Calculations on Ir7Ni2Rh (P3m1) ([0001] axis strained uniaxially by +1.5%) with r²SCAN+SOC (remark: doubtful: the average over energy may be far from the value at the Fermi level itself, and can even change the other way) yield a DOS within ~0.2 eV of EF of 1.324 states/eV per atom. Calculations on CrMnPt6 (P4/mmm) with SevenNet-0 (machine-learned potential) yield a volume per atom of 15.3 Å^3/atom. With SevenNet-l3i5 (machine-learned potential), we obtain for Co2GaMn (P4/mmm) (starting from P4/mmm structure 2) (remark: doubtful: it relaxed to a cell whose proportions differ from the given one's by over 8%) a bulk elastic modulus of 115 GPa. With MACE-MPA-0 (machine-learned potential), we obtain for AgAl4Ni2Pt (Amm2) a volume per atom of 13.8 Å^3/atom. Calculations on Ba2FeTaO6 (P4/mmm) with r2SCAN meta-GGA (remark: not the ground state; doubtful: the k-mesh, or the interpolation on it, may be too coarse) yield a max. atomic spin moment ms of 3.980 Bohr magnetons. With mBJ, we obtain for cubic perovskite F3MnTl a magnetic moment per atom of 0.00 μB per atom. With GGA-PBEsol, we obtain for KSmTe2 (R-3m) a length of lattice vector a of 4.559 Å, a c of 24.09 Å, a crystal density of 5.109 g/cc and an average distance from each atom to its closest neighbor of 3.226 Å. Calculations on Ca2PtRhSi2 (P21/m) (+0.75% biaxial strain in the (001) plane) with r²SCAN-L yield a DOS within ~0.4 eV of EF of 0.570 states/eV per atom. With HSE06 hybrid DFT, we obtain for BaCu4Se3 (Cmcm) a computed Eg of 0.74 eV. With GGA-PBEsol, we obtain for CrFe2Ni5 (I4/mmm) (-2% biaxial strain in the (001) plane) (remark: doubtful) a length of lattice vector a of 4.826 Å, a c of 7.228 Å, a crystal density of 9.017 g/cc, an average distance from each atom to its closest neighbor of 2.413 Å, a minimum distance from Fe to its nearest neighbors of 2.413 Å and a longest Fe–neighbour distance in the first coordination sphere of 2.485 Å. Calculations on RuTa (P4/nmm) with GGA-PBEsol yield a formation enthalpy of -0.15 eV/atom. Calculations on Cu2GaMn (F-43m) with GGA-PBEsol yield a DOS within ~0.2 eV of EF of 0.421 states/eV per atom, a Fermi-surface average of vF of 5.982 10⁵ m/s, a DOS spin polarization near EF of -15.39 %, a GH of 34.61 GPa, an E_VRH of 95.92 GPa and a max. atomic spin moment ms of 3.170 Bohr magnetons. With HSE03, we obtain for Co3Ni2 (P4/mmm) (+2.25% biaxial strain in the (110) plane, other dimensions held) a magnetic moment per atom of 1.43 μB per atom. In the lab, unstrained Co0.6Ni0.4 (alloy, Fm-3m) shows a saturation moment per atom of 1.33 μB. Calculations on C12H10CuN12 (P-1) with PBEsol+DMFT yield a largest persistent d-electron local moment in the paramagnet of 0.714 Bohr magnetons and a maximum instantaneous local moment of a d shell of 0.873 Bohr magnetons. With rev-vdW-DF2, we obtain for Mn6NiBi2 (P-62m) (-3% biaxial strain in the (10-10) plane, other dimensions held) a magnetic moment per atom of 0.03 μB per atom. With r2SCAN meta-GGA, we obtain for Hg3S2Se (R3m) (at the lattice parameters of Cd3S2Se) an average distance from each atom to its closest neighbor of 2.564 Å and an average distance from the Hg site to its 4 nearest neighbors of 2.583 Å. Calculations on Co3CuInSn (P3m1) with WC yield a DOS within ~0.2 eV of EF of 0.634 states/eV per atom. Calculations on FeMn3Si4Y2 (P-4m2) ([001], [110] shear strain component = +3%) with EV93 yield a magnetic moment per atom of 0.63 μB per atom. Calculations on Al2BiLaO6 (P4/mmm) with r2SCAN meta-GGA yield a volume per atom of 10.7 Å^3/atom. Calculations on SrMgCr2O8 (I-4m2) with SCAN+rVV10 yield an average electron effective mass of 1.53 m_0. With r2SCAN meta-GGA, we obtain for wurtzite CdO ([11-20] axis strained uniaxially by +2%) (remark: without LO-TO splitting) a highest Γ-point phonon frequency of 426 cm-1. In experiments on unstrained CdO (rocksalt, Fm-3m), the highest zone-centre phonon is 262 cm⁻¹ (infrared measurements). With rVV10, we obtain for C6N6S3 (P21/m) a volume per atom of 16.2 Å^3/atom. As measured, C6N6S3 (Pbca) has a volume of 18.88 Å³/atom (diffraction). With r²SCAN+D3(BJ), we obtain for CuF6Sb (R-3) a DOS within ~0.2 eV of EF of 0.400 states/eV per atom, a max. atomic spin moment ms of 0.096 Bohr magnetons and a ΔE (vs. P3m1 phase) of -42.78 meV/atom. Calculations on In2O3 (C2/m) (under 5 GPa pressure) with GGA-PBEsol yield a volume per atom of 11.9 Å^3/atom. Experimentally, In2O3 (R-3c) at ambient pressure has a volume of 12.61 Å³/atom (diffraction). With SevenNet-l3i5 (machine-learned potential), we obtain for NbNi7 (P-6m2) a bulk elastic modulus of 210 GPa. With HSE06+D3, we obtain for Hf2SSe5Ti (P3m1) (biaxially strained by +1.5% in the (0001) plane, cell otherwise fixed) a computed Eg of 0.76 eV. With HSE06 hybrid DFT, we obtain for ZnAg2SnS4 (I222) a crystal density of 4.585 g/cc, an average distance from each atom to its closest neighbor of 2.397 Å, a length of lattice vector a of 6.399 Å, a unit-cell edge length b of 6.731 Å, a c of 8.882 Å and an average distance from the Zn site to its 4 nearest neighbors of 2.390 Å. When ZnAg2SnS4 (pirquitasite, I-4) is measured, the density is 4.822 g/cm³ (calculated from X-ray cell, X-ray diffraction). With DFT-LDA, we obtain for Cr2Te2BrI (Pmm2) (no spin) (remark: doubtful: it includes the strain energy of another functional's geometry) an energy referenced to the state obtained from a ferromagnetic (FM) initial guess of 827.8 meV per Cr atom. Calculations on NiRuF6 (P312) with AM05 yield a magnetic moment per atom of 0.50 μB per atom. With AM05, we obtain for Ni2Si2U (P4/nmm) (remark: not the ground state) a DOS within ~0.2 eV of EF of 1.851 states/eV per atom, a DOS spin polarization near EF of 72.07 % and a max. atomic spin moment ms of 1.399 Bohr magnetons. Calculations on Mg2O6TiZr (R3) (+2% isotropic strain within the (11-20) plane) with HSE06 hybrid DFT yield a computed Eg of 5.22 eV. With r²SCAN+D3(BJ), we obtain for C14N2H6SeO (P1) (remark: doubtful) a directionally averaged hole effective mass (harmonic mean) of 0.497 m_0.